First-principles data

In the lab, AsCu3S4 (Pmn21) shows a band gap of 1.36 eV. Within HSE06, AsCu3S4 (Pmn2_1) is found to have a computed band-gap energy of 0.95 eV.
Within r2SCAN, ZrCuSiAs-type AsLaOZn (P4/nmm) is found to have a crystal density of 6.43 g cm⁻³, a formation energy ΔE_cp relative to the most competing phases of -130 meV/atom and a cohesive energy of the solid of 4.86 eV/atom.